Calculated properties

W4Pt3 (I4mm)
functional: DFT (PBE)
ρ: 19.77 g/cm3
average nearest-neighbour interatomic distance: 2.744 Å
a-axis length: 2.747 Å
lattice parameter c: 29.41 Å
average of the 14 shortest interatomic distances from the Pt site: 2.967 Å

CdO (P4/nmm)
functional: PBE+D3(BJ)
ρ: 7.669 g/cm3
average nearest-neighbour interatomic distance: 2.276 Å
a-axis length: 4.200 Å
lattice parameter c: 3.152 Å
average of the 4 shortest interatomic distances from the Cd site: 2.276 Å
measured: CdO (halite structure, Fm-3m): density = 8.24 g/cm³ (calculated from X-ray cell)

monoclinic CNNb$_{2}$Ti$_{2}$ (Pm, no. 6)
functional: DFT (PBE)
ρ: 6.388 g/cm3
average nearest-neighbour interatomic distance: 2.121 Å
a-axis length: 4.967 Å
unit cell dimension b: 3.095 Å
lattice parameter c: 5.200 Å
conventional unit cell angle β: 90.26 degrees

monoclinic Au$_{4}$IO$_{4}$P (C2/m, no. 12)
functional: DFT (PBEsol)
ρ: 9.972 g/cm3
a-axis length: 12.27 Å
lattice parameter c: 8.507 Å
conventional unit cell angle β: 115.5 degrees
average of the 4 shortest interatomic distances from the I site: 2.787 Å

In3PAs2 (I-4m2)
functional: DFT (PBE)
ρ: 5.097 g/cm3
average nearest-neighbour interatomic distance: 2.636 Å
a-axis length: 4.324 Å
lattice parameter c: 18.30 Å
average of the 4 shortest interatomic distances from the In site: 2.646 Å

monoclinic LiNbO$_{3}$ (Cc, no. 9), under 12 GPa
functional: DFT (PBEsol)
ρ: 5.086 g/cm3
average nearest-neighbour interatomic distance: 1.885 Å
smallest separation between any niobium atom and another atom: 1.873 Å
measured: LiNbO3 (R3c) at ambient pressure: density = 4.7 g/cm³ (single crystal, Li-deficient)

marcasite FeS$_{2}$ (Pnnm, no. 58)
functional: DFT (PBEsol)
ρ: 5.065 g/cm3
average nearest-neighbour interatomic distance: 2.200 Å
a-axis length: 4.381 Å
unit cell dimension b: 5.351 Å
lattice parameter c: 3.355 Å
average of the 3 shortest interatomic distances from the S site: 2.212 Å
measured: density = 4.89 g/cm³ (marcasite, from specific gravity), a = 4.445, b = 5.425, c = 3.386 Å (diffraction, on the paper's own axes)

rock-salt CaS (Fm$\bar{3}$m, no. 225), +1.5% (001) biaxial strain
functional: DFT (PBE)
ρ: 2.516 g/cm3
average nearest-neighbour interatomic distance: 2.838 Å
minimum first-shell coordination distance d$_{min}$ of Ca: 2.838 Å
longest Ca–neighbour distance in the first coordination sphere: 2.896 Å
relative change in the (001) interplanar spacing: -0.557 %
measured: unstrained CaS (oldhamite, cubic, Fm-3m): density = 2.59 g/cm³